Calculated properties

AlGa$_{5}$N$_{6}$ (space group Cm, no. 8) (-0.8% biaxial strain in the (001) plane) was studied in PET-OMAD-S (machine-learned potential), where its volume equals 11.1 Å³/atom.
IrCu (space group R-3m) (started as CuPt type) was studied in PET-OMat-S (machine-learned potential), where its volume equals 13.4 Å³/atom.
Within MACE-MPA-0 (machine-learned potential), Cd$_{2}$CaP$_{2}$ (space group P$\bar{3}$m1, no. 164) (-1.6% uniaxial strain along [11-20]) is found to have a volume of 22.8 Å³/atom. In the lab, unstrained Cd2CaP2 (P-3m1) shows a volume of 22.28 Å³/atom (diffraction).
alpha-AlTi$_{3}$C$_{2}$ was studied in DFT (PBE), where its volume equals 12.7 Å³/atom.
Within SevenNet-0 (machine-learned potential), WVCN (space group R3m, no. 160) (-1% uniaxial strain along [0001]) is found to have a volume of 9.8 Å³/atom.
FeBiO$_{3}$ (space group Pm$\bar{3}$m, no. 221) was studied in PET-OMat-S (machine-learned potential), where its volume equals 12.2 Å³/atom. In experiments on FeBiO3 (R3c), the volume is 12.47 Å³/atom (295 K, diffraction).
Within DFT (PBE), CdCuO2 (space group P21/m) is found to have a volume of 13.9 Å³/atom.
AlGaSb$_{2}$ (space group P3m1, no. 156) was studied in DFT (PBEsol), where its volume equals 28.8 Å³/atom.
Al$_{2}$InGaN$_{4}$ (space group P4/mmm, no. 123) was studied in DFT (PBEsol), where its volume equals 9.8 Å³/atom.
HfTiO4 (space group Pmmm) (-2.4% uniaxial strain along [100]) was studied in DFT (PBEsol), where its volume equals 11.3 Å³/atom.
Within r²SCAN+D3(BJ)-ATM, TiSe2O6 (space group P21/c) is found to have a volume of 13.9 Å³/atom. When TiSe2O6 (P21/c) is measured, the volume is 13.75 Å³/atom (diffraction).
Tl2InBiF6 (space group Fm-3m) was studied in DFT (PBEsol), where its volume equals 20.7 Å³/atom.